Task: estimate the r2SCAN result for Rh7Si (Pmm2).
Answer: a 4.334 Å, unit-cell edge length b 5.395 Å, c-axis length 4.645 Å, theoretical density 11.44 g cm⁻³, mean nearest-neighbour distance 2.658 Å and average distance d_avg from Si to the 12 nearest atoms 2.674 Å

Q: What does r²SCAN+D3(BJ) give for ZrSnS3Se (Pmn21)?
A: The a is 3.700 Å, the unit-cell edge length b is 6.508 Å and the c-axis length is 11.99 Å.

Q: What does r2SCAN give for tetragonal SrMgPt2Zn (I-4m2, tetragonal)?
A: The a is 4.189 Å and the c-axis length is 11.66 Å.

Task: estimate the HSE06 result for double perovskite LiLa2NbO6.
Answer: a 5.602 Å, unit-cell edge length b 5.797 Å, c-axis length 9.682 Å, theoretical density 6.106 g cm⁻³, mean nearest-neighbour distance 2.076 Å and conventional-cell β 125.0 deg
Experimentally, LiLa2NbO6 (P21/c) has a = 5.616, b = 5.767 Å (293 K, neutron powder diffraction, on the paper's own axes).

Q: What does r2SCAN give for the point defect Te_{Mg} in hexagonal MgMoN2 (P63/mmc, hexagonal) (1 in every 8 substituted)?
A: The a is 2.924 Å, the c-axis length is 10.91 Å, the ⟨d⟩ from the doped site to its 6 NNs is 2.332 Å and the volume change per atom is 4.690 %.

Q: What does PBEsol give for Ge substituting for Fe (next to 8 Fe) in D03 Fe3Ga (Fm-3m) (4.17% Ge)?
A: The a is 5.673 Å, the ⟨d⟩ from the doped site to its 8 NNs is 2.423 Å and the volume change per atom is 0.399 %.

Q: What does r2SCAN give for orthorhombic Ga5PSb4 (Imm2, orthorhombic)?
A: The a is 4.245 Å, the unit-cell edge length b is 21.22 Å, the c-axis length is 5.977 Å, the theoretical density is 5.347 g cm⁻³, the mean nearest-neighbour distance is 2.540 Å and the min. internuclear distance is 2.378 Å.

Q: What does r2SCAN give for trigonal Ba3Zr2TiO9 (P-3m1, trigonal)?
A: The a is 5.841 Å and the c-axis length is 7.161 Å.

Q: What does r2SCAN give for vanadium on the iron site in rhombohedral LiLa2FeO6 (R-3, rhombohedral) (1 in every 4 substituted) (remark: not the ground state)?
A: The a is 5.460 Å, the c-axis length is 13.12 Å, the ⟨d⟩ from the doped site to its 6 NNs is 1.867 Å and the volume change per atom is 0.724 %.

Task: estimate the r2SCAN result for TiMo5Al2 (R-3m).
Answer: a 4.433 Å and c-axis length 21.70 Å

Task: estimate the HSE06 result for the point defect Cd_{Zn} in monoclinic ZnAu2F8 (P21/c, monoclinic) (1 in every 4 substituted).
Answer: a 5.642 Å, unit-cell edge length b 5.855 Å, c-axis length 11.19 Å, ⟨d⟩ from the doped site to its 6 NNs 2.245 Å and volume change per atom 1.969 %

Q: What does r2SCAN give for the point defect Sb_{Te} (site 2 of 4) in monoclinic Hg2ZnSTe2 (Cm, monoclinic) (1 in every 12 substituted)?
A: The a is 14.71 Å, the unit-cell edge length b is 4.357 Å, the c-axis length is 12.39 Å, the ⟨d⟩ from the doped site to its 4 NNs is 2.693 Å and the volume change per atom is -0.442 %.

Task: estimate the r2SCAN result for the point defect Co_{Zn} in chalcopyrite-type zinc tin phosphide (12.5% Co doping).
Answer: a 5.639 Å, c-axis length 11.28 Å, ⟨d⟩ from the doped site to its 4 NNs 2.296 Å and volume change per atom -0.694 %

Task: estimate the PBEsol result for the point defect Mo_{Ru} (site 4 of 5) in trigonal Ru5Co3 (P3m1, trigonal) (20% Mo doping).
Answer: a 2.653 Å, c-axis length 16.48 Å, ⟨d⟩ from the doped site to its 12 NNs 2.655 Å and volume change per atom 1.941 %

Q: What does r2SCAN give for the point defect Ge_{Sn} in trigonal La3RhAl3Sn2 (P31m, trigonal) (1 in every 6 substituted)?
A: The a is 7.495 Å, the c-axis length is 4.516 Å, the ⟨d⟩ from the doped site to its 9 NNs is 3.120 Å and the volume change per atom is -1.490 %.

Q: What does r2SCAN give for Ga4Al2PAs5 (P1)?
A: The a is 3.990 Å, the unit-cell edge length b is 6.902 Å and the c-axis length is 10.54 Å.